With GGA-PBE, we obtain for an isolated sheet of Cd1 O2 Sn1 a calculated smallest valence-to-conduction band gap at the same k-point of 2.456 eV.

With MACE-MPA-0 (machine-learned potential), we obtain for orthorhombic In1 Rb1 Se1 in No. 63 a V/N of 33.1 Å³ per atom.

Calculations on monoclinic ordered Si0.5Ge2.5N4 in No. 6 (sheared by +2.25% between the [010] and [001] axes) with PET-OMat-S (machine-learned potential) yield an elastic strain energy of 1.401 meV/atom and a shear component of the stress tensor of 1.620 GPa.

Calculations on inverse spinel MgGa2O4 in Imma (-1.6% uniaxial strain along [010]) with r²SCAN yield a V/N of 10.0 Å³ per atom.

With r²SCAN, we obtain for monoclinic lanthanum tantalate in No. 14 (uniaxial [010] strain of -0.5%) a calculated smallest valence-to-conduction band gap at the same k-point of 4.041 eV.

Calculations on h-boron nitride (pressure: 3 GPa) with PBE0 yield a calculated smallest valence-to-conduction band gap at the same k-point of 5.246 eV. When BN (hexagonal (layered), P63/mmc) is measured, the smallest direct gap is 6.42 eV (film, 300 K, photocurrent excitation spectroscopy).

With r²SCAN, we obtain for tetragonal Cr1 Hf1 N5 Ti3 in No. 107 a magnetic moment per atom of 0.25 μB/atom.

With r²SCAN, we obtain for tetragonal ordered Cd0.2Mg0.8O in No. 119 ((001) biaxial strain, ε = +0.8%) a calculated smallest valence-to-conduction band gap at the same k-point of 2.362 eV.

Calculations on rhombohedral magnesium iodide in No. 166 ((0001) biaxial strain, ε = -1.6%) with PBE+D3(BJ) yield a V/N of 32.8 Å³ per atom. When unstrained MgI2 (P-3m1) is measured, the volume is 34.18 Å³/atom (150 K, diffraction).

With PET-MAD-S 1.6+D3(BJ) (machine-learned potential), we obtain for GaAl2As3 in P3m1 (+1.2% biaxial strain in the (0001) plane) (remark: without LO-TO splitting) a highest Γ-point phonon frequency of 380 1/cm.

Calculations on monoclinic ordered Ge1.5Si1.5N4 in No. 6 ((010) biaxial strain, ε = +1.6%) with LDA yield an effective mass of electrons of 0.42 m₀.

With GGA-PBE, we obtain for LaScSi2O7 in C2 (-1% biaxial strain in the (001) plane) a calculated Eg of 4.62 eV.